Calculated properties

| Compound | Symmetry | System | Functional | Remark | Average volume per atom [Å³/atom] | experiment |
|---|---|---|---|---|---|---|
| GaVC2 | P3m1 | - | DFT-PBEsol | - | 11.9 | - |
| ordered WSe$_{1.5}$S$_{0.5}$ | Cm, #8 | -3% biaxial strain in the (100) plane | GFN1-xTB (tight binding) | - | 17.4 | - |
| In$_6$Se$_7$ | P2$_1$/m, #11 | -2.25% biaxial strain in the (100) plane | DFT-PBEsol | - | 24.7 | unstrained In6Se7 (P21): volume = 25.55 Å³/atom (diffraction) |
| LiCrS$_2$ | P$\bar{3}$m1, #164 | - | vdW-DF-cx | not the ground state | 15.6 | volume = 15.57 Å³/atom (diffraction) |
| Al$_3$As$_2$Sb | I$\bar{4}$m2, #119 | - | PET-OMAD-S (machine-learned potential) | - | 24.9 | - |
| GeSi2 | Imm2 | -0.8% biaxial strain in the (001) plane | DFT-PBEsol | - | 20.6 | - |
| PdSi | P4/nmm, #129 | - | DFT-PBE | - | 14.5 | PdSi (Pnma): volume = 14.65 Å³/atom (diffraction) |
| chalcopyrite CdSiAs2 | I-42d | +4.5% biaxial strain in the (001) plane | WC | - | 24.3 | - |
| GeSi$_{11}$ | Cm, #8 | +3.6% biaxial strain in the (001) plane | PET-MAD-S 1.6 (machine-learned potential) | - | 21.3 | - |
| gamma-GeTe | Pnma | - | r²SCAN+rVV10 | - | 26.9 | GeTe (Fm-3m): volume = 26.81 Å³/atom (diffraction) |
| CaMg2Bi2 | P-3m1 | - | TPSS | - | 30.4 | volume = 29.57 Å³/atom (173 K, diffraction) |
| CaIrO3-type Ga2O3 | Cmcm | - | GFN1-xTB (tight binding) | - | 10.3 | Ga2O3 (C2/m): volume = 10.44 Å³/atom (273 K, diffraction) |
| face-centered cubic Ni | - | at 6 GPa | DFT-r2SCAN | - | 10.3 | Ni (Fm-3m) at ambient pressure: volume = 10.94 Å³/atom (293 K, diffraction) |
| NbZrTa$_2$Si$_8$ | Amm2, #38 | - | MACE-MPA-0 (machine-learned potential) | - | 15.2 | - |
| CsRbSnI6 | F-43m | - | DFT-PBEsol | - | 42.3 | - |
| Rb$_6$Ni$_2$O$_5$ | P4$_2$/mnm, #136 | - | PBE+U | - | 22.7 | - |
| columbite TiO$_2$ | - | -0.5% uniaxial strain along [001] | MACE-MPA-0 (machine-learned potential) | - | 10.6 | unstrained TiO2 (P42/mnm): volume = 10.39 Å³/atom (diffraction) |
| K$_2$LiOs$_2$O$_6$ | R$\bar{3}$, #148 | -2.4% uniaxial strain along [0001] | SevenNet-l3i5 (machine-learned potential) | - | 13.9 | - |
| In$_2$Al$_4$NP$_5$ | Cm, #8 | - | PET-OMat-S (machine-learned potential) | - | 20.6 | - |
| Hf$_2$TiVN$_4$ | Cmmm, #65 | +2% biaxial strain in the (001) plane | SCAN | doubtful | 10.9 | - |
| BaSrZr$_2$O$_6$ | Pmm2, #25 | -0.75% biaxial strain in the (001) plane | MACE-MPA-0 (machine-learned potential) | - | 15.0 | - |
| TiCo$_2$Al | P4/mmm, #123 | - | rSCAN | - | 12.2 | - |
| Sc3AlN4 | R-3m | - | PET-MAD-S 1.6 (machine-learned potential) | - | 10.5 | - |
| ordered Zr$_{0.5}$Ti$_{0.5}$N | P$\bar{6}$m2, #187 | started as P-6m2 | PET-OMAD-S (machine-learned potential) | - | 10.5 | - |
| pyrite-type PtSb2 | Pa-3 | - | optB88-vdW | - | 23.6 | volume = 22.28 Å³/atom (diffraction) |
| NbMo$_3$S$_4$Se$_4$ | P3m1, #156 | +4.5% biaxial strain in the (0001) plane | PBE+D3(BJ) | - | 20.1 | - |
| SrSnNbTiO$_6$ | F$\bar{4}$3m, #216 | - | PET-OMAD-S (machine-learned potential) | - | 12.4 | - |
| FeSbO$_4$ | Cmmm, #65 | +2.4% uniaxial strain along [010] | DFT-PBEsol | - | 11.3 | - |
| Sr$_2$Ti$_2$O$_3$Se$_3$ | Cmmm, #65 | at 4.5 GPa | PET-MAD-S 1.6 (machine-learned potential) | - | 17.6 | - |
| ordered GaTe$_{0.5}$Se$_{0.5}$ | P$\bar{3}$m1, #164 | +1.5% uniaxial strain along [1-100] | PBE+D3(BJ) | - | 27.5 | - |
| Ta$_2$NbN$_3$ | P$\bar{6}$, #174 | -1% biaxial strain in the (10-10) plane | DFT-PBEsol | - | 11.1 | - |
| AlTaO$_4$ | P$\bar{4}$m2, #115 | - | SevenNet-l3i5+D3(BJ) (machine-learned potential) | - | 9.9 | AlTaO4 (C2/m): volume = 11.73 Å³/atom (diffraction) |